Benchmark for C8H6CrO4 (P-1)

Volume: experiment: 11.65 Å³/atom (137 K, diffraction) | calculated: LDA 10.18 Å³/atom; rVV10 11.13 Å³/atom; r2SCAN+rVV10 10.9 Å³/atom